Simulation summary

| compound | symmetry | case | observed | theory | remark | net magnetic moment [μB per atom] |
|---|---|---|---|---|---|---|
| L12 Pt3Mn | #221 | +2% biaxial strain in (111), no Poisson relaxation | unstrained Pt3Mn (Pm-3m): saturation moment per atom 1.01 μB | OFR2 | - | 1.08 |
| Ni2FeS4 | #12 | cell parameters taken from FeNi2Se4 | - | WC | - | 0.29 |
| CaIrRhO6 | P312 | on the lattice of BaIrRhO6 | - | HSE06 | - | 0.44 |
| CrYO3 | #167 | - | - | rVV10+U | not the ground state | 0.60 |
| InCu4Mn | #216 | uniaxially strained by +2% along [110] | - | PBEsol | - | 0.67 |
| VTe2 | P-3m1 | - | - | r2SCAN+SOC | - | 0.43 |
| Zn2BeMnO4 | #121 | uniaxially strained by -0.8% along [110] | - | PBEsol | - | 0.62 |
| stannite InMn2CuSe4 | - | -2.25% isotropic strain within the (001) plane | - | B3LYP | - | 0.00 |